First-principles data

crystal & symmetry & case & method & remark & computed band-gap energy [eV] & measured \\
\hline
In$_{2}$Ga$_{3}$P$_{4}$As & Cm & +2% strain along the [100] axis, no transverse cell relaxation & HSE06 & - & 1.48 & - \\
RuCoNi$_{2}$Si$_{8}$ & R$\bar{3}$m & pressurized to 9 GPa & HSE06 & - & 0.00 & - \\
Rb4Te3Se & Pm & +3% biaxial strain in the (001) plane, other dimensions held & HSE06 & - & 1.75 & - \\
YCoIn$_{5}$ & P4/mmm & - & PBEsol & - & 0.00 & - \\
W$_{3}$MoGe$_{2}$Si$_{6}$ & Pm & +3% strain along the [010] axis, no transverse cell relaxation & PBEsol & - & 0.00 & - \\
K$_{2}$AsGeH & P2$_{1}$/m & - & HSE06 & - & 0.99 & - \\
MnFe$_{4}$Co$_{2}$Pt & I4/mmm & - & HSE06 & - & 0.00 & - \\
BaLaNiSbO$_{6}$ & Cm & - & PBE0-1/3 & - & 5.81 & - \\
wurtzite indium arsenide & - & uniaxially strained by +1% along [0001] & LDA & - & 0.00 & InAs (wurtzite, P63mc): band gap = 0.44 eV (nanostructure, 300 K, polarized photocurrent spectroscopy) \\
TaAg$_{8}$ & I4/mmm & - & vdW-DF-cx & - & 0.00 & - \\
Mn$_{4}$AgC$_{2}$As & P$\bar{6}$m2 & - & r2SCAN & - & 0.00 & - \\
In$_{4}$GaPAs$_{4}$ & Imm2 & - & LDA & - & 0.00 & - \\
PbGeSi & P$\bar{3}$m1 & - & HISS & - & 0.00 & - \\
TiSn3SSe7 & Pm & -0.8% biaxial strain in the (001) plane & MGGAC & doubtful: the gap is so narrow that the bands may be crossed or inverted & 0.14 & - \\
Sr$_{3}$Bi$_{2}$Se$_{6}$ & R$\bar{3}$m & uniaxially strained by -2.4% along [1$\bar{1}$00] & r2SCAN+D3(BJ) & - & 1.04 & - \\
Ti$_{2}$AlO$_{5}$ & Cmcm & - & LDA & - & 0.00 & - \\